DFT results

With PBE, we obtain for the (0001) face of C40 chromium disilicide (d_slab = 10.5 Å) (remark: doubtful) a work function of 4.23 eV. As measured, CrSi2 (P6222) has a work function of 3.9 eV (approximate mid-value of reported values).

Calculations on substitutional aluminum on the germanium site (Al_{Ge}) in a sheet of ordered Sn0.5Ge0.5S2 (25% Al-doped) with PBEsol yield a height between the outermost atoms of 2.964 Å, a mean distance from the doped site to its 6 nearest neighbours of 2.447 Å and a change in area per atom of -1.193 %.

With PET-MAD-S 1.6 (machine-learned potential), we obtain for normal spinel magnesium indium sulfide an energy of formation of -1.07 eV/atom.

With PBE, we obtain for the (110) face of TiNbGe4 (space group F222) (d_slab = 6.6 Å) a density of states within about 0.2 eV of the Fermi level of 0.498 states/eV per atom.

With r2SCAN, we obtain for trigonal Te (space group P3221) a volume of 36.4 Å³/atom. Experimentally, it has a volume of 33.77 Å³/atom (diffraction).

Calculations on LaY3Al4O12 (space group Im-3m) with PBE yield an energy of formation of -3.23 eV/atom.

Calculations on a neutral oxygen vacancy (V_{O}) (site 3 of 3) in ordered Hf0.25Ti0.75O2 (space group Cmmm) (cell size N_atoms = 24) with PBEsol yield a mean outward shift of the defect site's first shell of neighbours of 0.375 Å and a largest shift of a host atom of 0.440 Å.

Calculations on the (100) face of MnAs (manganese arsenide) (space group Pnma) (d_slab = 10.8 Å) with PBEsol yield a net moment of 1.21 μB/atom.

Calculations on a neutral cadmium vacancy (V_{Cd}) in MgCdZn2O4 (space group Pm) (32-atom simulation cell, with respect to the elemental phases) with LDA (remark: doubtful: it includes the strain energy of another functional's geometry) yield a defect formation energy of 5.03 eV.

Calculations on ordered Zn0.25Cd0.75O (space group P-43m) with AM05 yield an energy of formation of -1.18 eV/atom.

With PBE+D3(BJ), we obtain for an atomically thin sheet of ReSTe (space group R3m) (3L) a mean distance to the nearest neighbour of 2.504 Å, a height between the outermost atoms of 16.96 Å and a mean spacing of the layers of 6.707 Å.

Calculations on BaPbTi2O6 (space group P4mm) with PBE yield a volume of 14.3 Å³/atom.

With LDA, we obtain for the (110) face of ordered W0.5Mo0.5 (space group Cmme) (d_slab = 7.7 Å) a theoretical band gap of 0.00 eV.

With PBE, we obtain for substitutional chlorine on the oxygen site (Cl_{O}) (next to 2 Sn) in Ba2SnTiO6 (space group P4mm) (1 out of 24) a lattice constant a of 5.786 Å, a lattice constant c of 4.476 Å, a mean distance from the doped site to its 2 nearest neighbours of 2.481 Å and a change in volume per atom of 6.323 %.

With r2SCAN, we obtain for substitutional chlorine on the carbon site (Cl_{C}) (next to 2 Nb and 4 Ta) in TaNbC (space group P2/m) (25% chlorine, +1% biaxial epitaxial strain on (001), i.e. {10-10} referred to the hexagonal parent cell) a density of states within about 0.4 eV of the Fermi level of 0.466 states/eV per atom.

Calculations on Pb3SSe2 (space group P-3m1) with PBE yield a lattice constant a of 4.343 Å, a lattice constant c of 10.65 Å, a density of 7.751 g/cm³, a mean distance to the nearest neighbour of 3.059 Å and a shortest distance between two atoms of 3.021 Å.

With PBE, we obtain for the (11-20) face of BaZrPI (space group R3m) (d_slab = 6.1 Å) (remark: doubtful: it includes the strain energy of another functional's geometry) a surface energy of 0.44 J/m2.

With PBEsol, we obtain for Na4GeO3 (space group Cc) a theoretical band gap of 1.91 eV.

With PBE, we obtain for a neutral Li interstitial in wurtzite GaN (space group P63mc) (under +2% of biaxial strain in the (0001) plane, 36-atom cell, Ga-rich) (remark: doubtful: it includes the strain energy of another functional's geometry) a defect formation energy of 2.17 eV.

With r2SCAN, we obtain for the (0001) surface of beta-MoSi2 (space group P6222) (8.8 Å film) a mean distance to the nearest neighbour of 2.493 Å, a distance between the film's outermost nuclei of 6.640 Å and a shortest distance between two atoms of 2.442 Å.

With SevenNet-0 (machine-learned potential), we obtain for the (100) face of TiSnO4 (space group I-4m2) (d_slab = 7.6 Å) a surface energy of 0.57 J/m2.

Calculations on an atomically thin sheet of GeSb2Se4 with vdW-DF-cx (remark: doubtful) yield an ionization energy of 5.76 eV.

Calculations on the (100) face of ordered PtSn0.5Si0.5 (space group Pmn2_1) (d_slab = 5.4 Å) with PBEsol (remark: doubtful) yield a density of states within about 0.2 eV of the Fermi level of 0.453 states/eV per atom.

With PBE, we obtain for ordered NiGe0.5Si0.5 (space group P2_1/m) a volume of 13.0 Å³/atom.